First-principles data

[r²SCAN] KTiF5 [Immm]: ρ = 2.394 g/cc, average distance from each atom to its closest neighbor = 1.963 Å, unit-cell edge length a = 3.924 Å, b-axis length = 7.271 Å, lattice constant c = 8.848 Å, ⟨d⟩ from the Ti site to its 6 NNs = 1.879 Å
[r²SCAN+D3(BJ)] TiVMoSnS8 [P2/m, monoclinic]: ρ = 4.016 g/cc, average distance from each atom to its closest neighbor = 2.424 Å, unit-cell edge length a = 6.129 Å, b-axis length = 3.392 Å, lattice constant c = 11.34 Å, conventional unit cell angle β = 90.00 degrees
[GGA-PBEsol] Cu2InAlSe4 [I-4]: ρ = 5.347 g/cc, average distance from each atom to its closest neighbor = 2.423 Å, unit-cell edge length a = 5.663 Å, lattice constant c = 11.32 Å, ⟨d⟩ from the Al site to its 4 NNs = 2.419 Å
[r²SCAN] MgO2 [Pa-3], -2% biaxial strain in the (001) plane: ρ = 3.421 g/cc, average distance from each atom to its closest neighbor = 1.674 Å, shortest Mg–neighbor distance in the first coordination shell = 2.038 Å, maximum first-shell Mg–neighbour separation r_max = 2.082 Å, (001) out-of-plane strain = 1.252 %; vs observed: unstrained MgO2 (Pa-3): density = 3.3 g/cm³
[GGA-PBEsol] CeRuAsO [P4/nmm, tetragonal]: ρ = 8.472 g/cc, average distance from each atom to its closest neighbor = 2.371 Å, unit-cell edge length a = 4.056 Å, lattice constant c = 7.912 Å, ⟨d⟩ from the Ce site to its 4 NNs = 2.338 Å; vs observed: a = 4.096 Å
[r²SCAN] D019 Ti3Sn: ρ = 6.108 g/cc, average distance from each atom to its closest neighbor = 2.914 Å, unit-cell edge length a = 5.889 Å, lattice constant c = 4.750 Å, ⟨d⟩ from the Sn site to its 12 NNs = 2.939 Å; vs observed: density = 6 g/cm³, a = 5.921, c = 4.762 Å (D0_19)
[r²SCAN] NbAl [P-6m2]: ρ = 5.796 g/cc, average distance from each atom to its closest neighbor = 2.869 Å, unit-cell edge length a = 2.924 Å, lattice constant c = 4.639 Å, ⟨d⟩ from the Nb site to its 12 NNs = 2.896 Å
[r²SCAN] Mg5SSe4 [I4/mmm, tetragonal]: ρ = 3.912 g/cc, average distance from each atom to its closest neighbor = 2.665 Å, unit-cell edge length a = 3.835 Å, lattice constant c = 27.09 Å, ⟨d⟩ from the Mg site to its 6 NNs = 2.711 Å